Calculated properties

| Compound | Space group | Case | Theory | Remark | Result | measured |
|---|---|---|---|---|---|---|
| Ag₂F₆RbRh | R3̄ | biaxial ε∥ = +0.8%, (112̄0) plane | SevenNet-l3i5 (machine-learned potential) | - | average volume per atom 17.7 Å³ per atom | - |
| AsCd₂HgI₃ | Pm | - | HSE06 | - | calculated band gap 1.71 eV | - |
| CY₅ | R3̄m | - | HISS | - | calculated band gap 0.00 eV | - |
| LiH | R3m | -3% biaxial strain in the (0001) plane | r2SCAN | - | strain component in the direction normal to (0001) -0.575 % | - |
| hexagonal hafnium diboride | - | - | PBEsol | - | formation enthalpy -1.08 eV per atom | formation enthalpy -80 kcal/mol (298 K) |
| cubic nickel diphosphide | Pa3̄ | - | SCAN | doubtful: it includes the strain energy of another functional's geometry | formation enthalpy -0.43 eV per atom | NiP2 (C2/c): formation enthalpy -129 kJ/mol (powder, thermochemical tables) |
| Ga4PAs2Sb | Pmm2 | - | PET-MAD-S 1.6 (machine-learned potential) | without LO-TO splitting | highest optical phonon frequency at Γ 343 1/cm | - |
| FeMnO₃ | R3̄ | - | r2SCAN | - | ρ 5.367 g cm⁻³; average nearest-neighbor distance ⟨dNN⟩ 1.932 Å; unit-cell parameter a 4.979 Å; c 13.73 Å; mean Fe-site bond distance (CN = 6) 2.065 Å | FeMnO3 (bixbyite, Ia-3): density 4.945 g/cm³ |
| AgAl₄Pt₂Rh | P4mm | - | optB86b-vdW | - | density of electronic states g(E) within roughly 0.2 eV on either side of the Fermi level 0.351 states/eV per atom | - |
| C₂STa₄Zn | P6̄m2 | - | r2SCAN | - | 300 K lattice-scattering resistivity in the basal plane 45.13 μΩ·cm; ρph(300 K) along c 61.81 μΩ·cm; λep 0.900; electron mean free path (EMFP) at room temperature 2.888 nm | - |
| γ-trisilicon tetranitride | - | +1.5% [111] uniaxial strain | PBEsol | - | E_strain 4.099 meV/atom; σ (uniaxial, tension positive) 10.72 GPa | - |
| TlNaAg2Se2 | P-3m1 | - | PBEsol | - | shear modulus (VRH average) 15.09 GPa; Hill-averaged Young's modulus 39.94 GPa; C11 91.42 GPa; C12 57.23 GPa; C13 23.36 GPa; C33 29.49 GPa | - |
| FePdSc₂ | P4/mmm | - | MACE-MPA-0 (machine-learned potential) | - | frequency of the lowest Γ-point optical mode (negative values denote imaginary frequencies) 117.5 1/cm | - |
| GeIn₂N₄Zn | I4̄2m | - | PBEsol | without LO-TO splitting | highest optical phonon frequency at Γ 678 1/cm | - |
| AgAu₃In₂Pd₆ | Cm | - | r2SCAN | - | density of electronic states g(E) within roughly 0.4 eV on either side of the Fermi level 0.263 states/eV per atom; shear modulus (VRH average) 45.64 GPa; Hill-averaged Young's modulus 124.5 GPa; Hill-averaged Poisson ratio 0.364; longitudinal wave velocity of the polycrystalline aggregate 4.026 km s⁻¹; transverse elastic wave velocity in the polycrystal 1.861 km s⁻¹ | - |
| OsHI6 | C2/m | at 2 GPa | rVV10 | - | average volume per atom 29.6 Å³ per atom | - |